Formula & Space group & System & Method & Remark & Result & lab value \\
\hline
cubic MgZrRhZn & F-43m & - & PET-OMat-S (machine-learned potential) & - & min. optical phonon freq. at Γ (imag. as negative) 96.58 1/cm & - \\
Sc2AlN3 & C2/m & - & r2SCAN+D3(BJ)-ATM & - & mean atomic volume 10.3 Å3/atom & - \\
rhombohedral ordered MoGe$_{0.5}$Sn$_{0.5}$ & R-3m & - & r2SCAN & - & mean density of states in a window of roughly ±0.2 eV centred on E$_F$ 0.742 states/eV per atom & - \\
Al3BNP3 & Cm & - & r2SCAN & - & m$_h$* (harmonic average over directions) 0.362 m_e & - \\
WTlOIBr3 & Cm & - & rVV10 & - & mean density of states in a window of roughly ±0.4 eV centred on E$_F$ 0.590 states/eV per atom; Hill-averaged shear modulus G$_H$ 19.09 GPa; polycrystalline Young's modulus (Hill) 48.04 GPa; frequency of the highest optical mode at Γ in the computed cell 458.1 1/cm; mixing enthalpy with respect to C2/m WTlOBr$_4$ and C2/m WTlOI$_4$ -0.425 meV atom⁻¹; Poisson's ratio (Hill) 0.258 & - \\
rhombohedral Mg$_3$GeN$_3$ & R-3 & - & r2SCAN & doubtful & c-axis lattice thermal conductivity at room temperature 4.737 W/(m K) & - \\
VNbWP3 & R3 & - & r2SCAN & - & mean density of states in a window of roughly ±0.4 eV centred on E$_F$ 0.439 states/eV per atom; frequency of the highest optical mode at Γ in the computed cell 445.6 1/cm & - \\
SrCd2F6 & P-31m & - & evGW0@r2SCAN & - & calculated energy band gap 7.92 eV & - \\
tetragonal Cu$_2$CdGeSe$_4$ & - & uniaxial [100] strain of +1.6% & r2SCAN & - & unit-cell parameter c 11.01 Å; ρ 5.628 g/cm3; average nearest-neighbor distance 2.442 Å; d$_{min}$(Se–first shell) 2.408 Å; longest Se bond length in the first coordination shell 2.668 Å; average lateral strain -0.626 % & unstrained Cu2CdGeSe4 (stannite, I-42m): density 5.707 g/cm³ (300 K, X-ray); unstrained Cu2CdGeSe4 (α, stannite type, I-42m): a = 5.748, c = 11.053 Å \\
D022 TaNi3 & I4/mmm & - & N12 & - & mean atomic volume 11.9 Å3/atom & volume 12.26 Å³/atom (diffraction) \\
trigonal La$_3$O$_2$S & P-3m1 & in the unit cell of La$_3$N$_2$S & r2SCAN & - & average nearest-neighbor distance 2.700 Å; mean distance d$_{avg}$ of the 6 nearest atoms from the O site 2.658 Å & - \\
tetragonal Pt$_4$Pd$_6$LiCu & I4/mmm & - & SevenNet-0 (machine-learned potential) & - & E$_{form}$ -0.14 eV/atom & - \\
cubic FeSi & Pm-3m & (110) biaxial strain, ε = +2% & HSE12s & - & calculated energy band gap 0.00 eV & unstrained FeSi (cubic, P213): band gap 0.06 eV (approximate, below 100 K; gap closes at higher temperature) \\
La2Ni2O3N & Fmmm & - & r2SCAN+rVV10 & - & mean density of states in a window of roughly ±0.2 eV centred on E$_F$ 0.259 states/eV per atom; spin polarization near the Fermi level -49.15 %; maximum local spin moment 0.696 μB & - \\
Ag5Cu & P-3m1 & - & r2SCAN & - & a-axis lattice constant 2.874 Å; unit-cell parameter c 13.75 Å; ρ 10.18 g/cm3; average nearest-neighbor distance 2.777 Å & - \\
HfMoGe4 & C2/m & on the lattice of NbMoGe4 & LDA (VWN) & - & mean density of states in a window of roughly ±0.2 eV centred on E$_F$ 0.311 states/eV per atom & - \\
InGeTe2 & R-3m & +1% uniaxial strain along [1-100] & r2SCAN & without LO-TO splitting & maximum zone-center phonon frequency (no LO-TO splitting) 144 1/cm & - \\
trigonal MoRuIrO$_6$ & P3m1 & - & HSE12s & - & calculated energy band gap 0.00 eV & - \\
SrCu2Te2 & I4/mmm & -2.4% uniaxial strain along [100] & rev-vdW-DF2 & - & mean atomic volume 24.4 Å3/atom & - \\
trigonal HfZrSnS$_6$ & P312 & in the unit cell of HfZrSnSe$_6$ & HSE06+D3(BJ) & - & calculated minimum direct energy gap 1.589 eV & - \\
Sr3Ti2SnO9 & P-3m1 & -3.6% uniaxial strain along [11-20], other dimensions held & GW (G₀W₀@r2SCAN) & - & calculated minimum direct energy gap 4.681 eV & - \\
hexagonal Mn$_2$N & P6$_3$/mmc & pressure: 2 GPa & HISS & - & calculated energy band gap 0.00 eV & - \\
PbBi2HfO6 & R3 & - & LDA & - & calculated energy band gap 2.02 eV & - \\
orthorhombic BaZnO$_2$ & Cmcm & - & rSCAN & - & calculated minimum direct energy gap 2.800 eV & - \\